Computed values

Formula  Space group  Case  expt.  Functional  Remark  Result
Sb2SeTe2  -  neutral Te on the Se site in a sheet, 35 atoms per supercell, pure elements as reference  -  MACE-MPA-0 (machine-learned potential)  -  defect formation energy 0.1 eV
Co3InSnS2  #166  Sb substitutional on Sn, 1 of 4 replaced  -  LDA  doubtful: it includes the strain energy of another functional's geometry  energy of substitution 0.4 eV
CsRbIn2Te4  #5  P substitutional on Te (site 2 of 2), 1 of 16 replaced  -  PBEsol  -  a 8.688 Å; lattice parameter b 12.18 Å; lattice constant c 7.042 Å; average distance from the dopant site to its 2 nearest neighbors 2.538 Å; relative change in volume per atom -1.802 %
GaAlSe3  #9  -  -  PBEsol  -  Θ_D (elastic) 248.4 K
theta-Al2O3  -  (110) face, t_film = 11.4 Å  Al2O3 (phase not stated): electron affinity = 1.92 eV  HSE06@PBE  -  electron affinity (EA) 2.8 eV
GeBi2Te4  R3m  -  GeBi2Te4 (R-3m): volume = 29.61 Å³/atom (diffraction)  LDA  -  volume 31 Å³ per atom
Ge2Si3  #160  B substitutional on Si (site 5 of 6), doped with 16.7% boron  -  GFN1-xTB (tight binding)  -  calculated energy gap between occupied and unoccupied states 0.000 eV
Rb2Pd3Se4  #70  (010) face, t_film = 8.3 Å  -  PBE  -  work function Φ 4.3 eV
HfC  #186  neutral C-site vacancy (site 2 of 2), 32-atom supercell, C-rich conditions  -  PBEsol  doubtful: it includes the strain energy of another functional's geometry  defect formation energy 2.1 eV
CdZnSe2  #156  (11-20) face, t_film = 6.2 Å  bulk CdZnSe2 (alloy, F-43m): band gap = 2.1 eV (experimental value quoted from Adachi's 2009 compilation)  HSE06@PBE  -  calculated lowest direct bandgap 2.834 eV
Si9C8As  #160  large pair separation  -  vdW-DF-cx  doubtful: it includes the strain energy of another functional's geometry  binding energy E_b of the defect pair (negative for attraction) -1.066 eV
GeSb2Te4  #166  (0001) face, t_film = 12.9 Å  -  PBEsol  -  VBM depth below vacuum 4.3 eV